Calculated properties

Calculations on Sc9ZrAl2 (space group P4/mmm) with PBEsol yield a DOS within ~0.4 eV of E$_F$ of 1.283 states/eV per atom.
With r2SCAN+SOC, we obtain for Hf$_2$WSi$_2$ (space group P4/mbm) a formation energy from the elements of -0.7 eV/atom.
With HSE06, we obtain for YbFeGe (space group C2/m) a DOS within ~0.2 eV of E$_F$ of 0.404 states/eV per atom, a spin polarisation near the Fermi level of 3.75 % and a maximum spin magnetic moment on a single atom of 2.876 μ_B.
Calculations on monoclinic Fe2 S2 Se1 Te1 (space group No. 6) with PBEsol+DMFT yield a largest local d moment surviving at long times in the paramagnet of 0.196 μ_B, a maximum short-time (τ = 0) d-shell moment of 1.621 μ_B and a quasiparticle mass enhancement of 1.237.
With HSE12s, we obtain for a neutral Sc-on-Ni antisite defect (ScNi) (4-fold site) in ScNi$_6$P$_4$ (space group P-6m2) (cell size N$_{atoms}$ = 33) a DOS within ~0.4 eV of E$_F$ of 0.285 states/eV per atom.
Calculations on Fe$_2$Ir (space group C2/m) with PBEsol (remark: doubtful: it relaxed to a cell whose proportions differ from the given one's by over 8%) yield a polycrystalline P-wave velocity of 4.933 km/s, a polycrystalline shear wave velocity of 2.866 km/s and a Debye temperature from elastic constants of 413.4 K.
Calculations on Sc3InGaN5 (space group Imm2) with r2SCAN yield an a-axis length of 3.163 Å, a cell parameter along the b axis of 4.525 Å and a unit cell dimension c of 15.77 Å.
With LDA, we obtain for TaH$_2$(111) surface (space group Fm-3m) (10.4 Å thick film) a WF of 4.4 eV.
With vdW-DF-cx, we obtain for a (100) film of CaCo4As2 (about 14 Å thick (on the ordered crystal's own axes), with Bi for the outermost As) a magnetic moment per atom of 0.2 μB per atom.
Calculations on a substitutional I impurity at the Br site (IBr) (site 1 of 2) in Na$_2$PbMnBr$_6$ (space group R3) (1 of 18 replaced) with PBEsol yield a net μ$_{spin}$ per cell of 15 μ_B and a maximum spin magnetic moment on a single atom of 4.449 μ_B.
Calculations on VAu$_3$ (space group P4/nmm) with PBEsol yield a volume per atom of 16 Å^3/atom.
With LDA, we obtain for Ir substituting for Nb in ilmenite-type LiNbO3 (space group R-3) (1 in 8) a calculated largest energy gap near the Fermi level of 1.757 eV and a calculated occupied-unoccupied gap of 0.000 eV. Measurements on LiNbO3 (R3c) find an optical gap of 3.95 eV (taking the gap as indirect, at an unstated temperature, by optical absorption, on a near-stoichiometric single crystal).
Calculations on AlNbCN(11-20) surface (space group P3m1) (8.1 Å thick film) with r2SCAN+SOC yield a WF of 3.6 eV.
With PET-MAD-S 1.6 (machine-learned potential), we obtain for RbBrF$_2$ (space group R-3m) a formation energy from the elements of -2.0 eV/atom.
With r2SCAN, we obtain for the (11-20) surface of Ta3WC3 (space group R3m) (6.1 Å film) a WF of 4.1 eV.
With HSE06, we obtain for FePt$_2$Ni(100) surface (space group I-4m2) (3.7 Å thick film) (remark: doubtful: it includes the strain energy of another functional's geometry) a surface energy σ of 2.0 J m-2.